We ran r2SCAN on Mg6S5Se (space group C2/m) and found that its volume is 18.1 A^3/atom. We ran OFR2 on β-Ge3N4 (space group P63/m) and found that its volume is 12.4 A^3/atom. We ran r2SCAN on Ga5PAsSb3 (space group R3m) (biaxially strained by -1.6% in the (10-10) plane) and found that its volume is 25.3 A^3/atom. When Pt6SiGe3 (space group C2/m) is calculated with PBEsol, the volume is 15.6 A^3/atom. When MoCuAl2 (space group P4/mmm) is calculated with EAM (force field) (remark: doubtful: it relaxed to a cell whose proportions differ from the given one's by over 8%), the volume is 15.7 A^3/atom. We ran SCAN+rVV10 on BaSrFe2O6 (space group Fm-3m) and found that its volume is 11.6 A^3/atom. When Sr2OIBr (space group Ima2) is calculated with rev-vdW-DF2, the volume is 29.5 A^3/atom. When CsNdS2 (space group P63/mmc) is calculated with Hartree-Fock, the volume is 34.7 A^3/atom. When ZrO2 (P42/nmc) is measured, the volume is 11.13 Å³/atom (diffraction). We ran r2SCAN on tetragonal zirconia and found that its volume is 11.3 A^3/atom. We ran r2SCAN+rVV10 on InBiSe (space group P21/m) and found that its volume is 32.9 A^3/atom. We ran SOGGA on Sc3GaO (space group P63/mmc) and found that its volume is 16.1 A^3/atom. We ran mBEEF on Sc6Sn2O (space group Fm-3m) and found that its volume is 20.0 A^3/atom. Experimentally, unstrained Ag (Fm-3m) has a volume of 17.05 Å³/atom (293 K, diffraction). We ran EAM (force field) on Ag (space group Fm-3m) (-1.5% biaxial strain in the (111) plane) and found that its volume is 16.8 A^3/atom. We ran HSE06 on tantalum diphosphide (TaP2) (space group P-1) and found that its volume is 15.7 A^3/atom. We ran PBEsol on SrRh2As2 (space group P3221) and found that its volume is 20.0 A^3/atom. When Mg3Zn2Se2Te3 (space group R3m) is calculated with PET-OMat-S (machine-learned potential), the volume is 29.7 A^3/atom. When ZnSnPAs (space group R3m) is calculated with r2SCAN-L, the volume is 24.1 A^3/atom. When CsKRbIrH6 (space group F-43m) is calculated with PET-OMAD-S+D3(BJ) (machine-learned potential), the volume is 15.3 A^3/atom. When MgAl3O (space group Pm-3m) is calculated with TM, the volume is 15.5 A^3/atom. When Mg2Zn3Al (space group R-3m) is calculated with PET-MAD-S 1.6 (machine-learned potential), the volume is 16.5 A^3/atom. When CaMo2O4 (space group I41/amd) is calculated with PBEsol, the volume is 11.3 A^3/atom. When In3BN4 (space group P-43m) is calculated with HSE06, the volume is 12.4 A^3/atom. We ran HSE12 on ScZrAl (space group I4mm) and found that its volume is 21.0 A^3/atom. When Fe3Al2Si (space group P-3m1) is calculated with WC, the volume is 11.1 A^3/atom.